Calculated properties

[PET-MAD-S 1.6 (machine-learned potential)] GeSiO4 (space group Cmmm), +1% uniaxial strain along [010]: strain-induced change in total energy = 1.348 meV/atom, uniaxial stress σ (positive in tension) = 4.912 GPa
[WC] PbSbS₂Br (space group C2/m, monoclinic), -1% strain applied along the [100] axis: electron effective mass = 0.29 m₀
[r2SCAN] CrSBr (space group Pmmn): maximum atom-resolved spin moment = 3.053 μ_B [measured: ordered moment 3.09 μB (for Cr, at 1.8 K, by neutron diffraction, on a powder)]
[r2SCAN] W2PtNi (space group Pmmm): softest optical mode frequency at q = 0 (negative if unstable) = 86.54 cm^-1